Within DFT (PBEsol), Ca₂Mg₄Se₃S₃ [P2/c, no. 13] (periodic 2/2 multilayer) is found to have an atomic volume of 20.4 Å^3/atom.
Within DFT (PBEsol), CoTeS [Pmn21] is found to have an atomic volume of 17.1 Å^3/atom.
AlInSe₂ [Pmmn, no. 59] (periodic 2/2 multilayer) was studied in DFT (PBEsol), where its atomic volume equals 23.3 Å^3/atom.
Within HSE06 hybrid DFT, HgCN₂ [R3̄m, no. 166] is found to have an atomic volume of 14.1 Å^3/atom. As measured, HgCN2 (P21/c) has a volume of 15.25 Å³/atom (diffraction).